DFT results

When Al3GaP3As in Pm is calculated with DFT-HSE06, the atomic volume is 21 Å³ per atom.
We ran optB86b-vdW on Pb2Sn2Se3Te in Pmmm and found that its atomic volume is 29 Å³ per atom.
When Pt2TiSSe5 in P3m1 is calculated with r2SCAN+rVV10, the atomic volume is 21 Å³ per atom.
We ran r2SCAN+rVV10 on AlCo3Y2 in R-3m and found that its atomic volume is 16 Å³ per atom.
When Ga3AlAs2Sb2 in R3m (-1% uniaxial strain along [1-100]) is calculated with Hartree-Fock, the atomic volume is 27 Å³ per atom.
We ran HISS on SnK2SeTe in P21/m and found that its atomic volume is 39 Å³ per atom.
When Pt2Rh2V3Ti in Fmmm is calculated with DFT-r2SCAN, the atomic volume is 14 Å³ per atom.
When SnZnCa in F-43m is calculated with DFT-PBEsol, the atomic volume is 24 Å³ per atom. When SnZnCa (P63mc) is measured, the volume is 23.86 Å³/atom (diffraction).